Simulation summary

* NaGe3P3 (Pmc21): r2SCAN+rVV10 volume 22 Å³ per atom; vs measured: volume 22.51 Å³/atom (93 K, diffraction)